Simulation summary

NiCO3 (space group Pna21)
functional: r²SCAN+U
volume: 10 Å³ per atom
experimental value: NiCO3 (R-3c): volume 9.05 Å³/atom (diffraction)

tetragonal Au₁₂InZn₃ (space group #123)
functional: r2SCAN
volume: 17 Å³ per atom

Li2PoO3 (space group Cmme)
functional: r²SCAN+rVV10
volume: 15 Å³ per atom

RhPt2Zn3 (space group P4/mmm)
functional: r2SCAN
volume: 14 Å³ per atom

rhombohedral Al₂HfSc₄ (space group #166)
functional: r2SCAN
volume: 21 Å³ per atom

hexagonal In₂Se (diindium selenide) (space group #194)
functional: r²SCAN+rVV10
volume: 27 Å³ per atom

cubic Cs₂PaCl₆ (cesium hexachloroprotactinate(IV)) (space group #225)
functional: r²SCAN+rVV10
volume: 33 Å³ per atom

AuPuO5 (space group P-1)
functional: r2SCAN
volume: 15 Å³ per atom

monoclinic Au₂Ga₃Y (space group #12)
functional: r2SCAN
volume: 19 Å³ per atom

triclinic Au₆Cu₃Ga₂ (space group #2)
functional: r2SCAN
volume: 16 Å³ per atom

Sr2Ca2SbAsO (space group I4mm)
functional: r²SCAN+rVV10
volume: 26 Å³ per atom

rhombohedral AgPt₂Y₄ (space group #166)
functional: r2SCAN
volume: 24 Å³ per atom

Pt9SnSb2 (space group P2/m)
functional: r2SCAN
volume: 17 Å³ per atom

monoclinic MoO₄VZn (space group #15)
functional: r²SCAN+U
volume: 11 Å³ per atom

monoclinic Cm(OH)₂F (space group #11)
functional: r2SCAN
volume: 11 Å³ per atom

monoclinic Ir₂Ti₄Zn₃ (space group #12)
functional: r2SCAN
volume: 16 Å³ per atom